## lithium yttrium oxide LiYO2 in Pnma
r2SCAN meta-GGA results
STH binding energy: 0.53 eV
ε_STH − ε_VBM: 1.64 eV

## orthorhombic kappa-gallia
r2SCAN meta-GGA results
remark: no self-trapped carrier was found
energy gain on self-trapping of an excess electron: 0.00 eV

## barium yttrium copper selenide BaYCuSe3 in P21/m
r2SCAN meta-GGA results
E_form: -1.82 eV atom⁻¹

## spinel zinc gallium oxide in Fd-3m, (100) slab
r2SCAN meta-GGA results
surface formation energy: 1.38 J/m^2

## ZrCoNiGaAl4 in I4mm
r2SCAN meta-GGA results
G: 97 GPa
modulus of elasticity: 232 GPa

## Mn16O48BrCl15 in Pm
HSE06+D3 results
magnetic moment: 0.00 μB per atom

## AcZrO2N in Pnma
an optimally tuned hybrid with spin-orbit coupling results
calculated VBM–CBM gap: 2.53 eV

## rock-salt CaS in Fm-3m
r2SCAN meta-GGA results
E_form: -2.46 eV atom⁻¹
expt.: formation enthalpy -2.5 eV/atom (cubic)

## RbYTi2O6 in P4/mmm
DFT (PBEsol) results
density: 4.15 g/cm3
decomposition energy (negative if stable): 6 meV/atom

## Ti12GeW2O32 in Fmmm
r2SCAN+rVV10 results
incompressibility: 211 GPa

## Ca2BN2H in Pnma
PBEsol ΔSCF, scaled to measurement results
predicted lowest Ce³⁺ 4f → 5d excitation energy: 2.32 eV

## ZnP2 in Pna21
r2SCAN meta-GGA results
magnetic moment: 0.00 μB per atom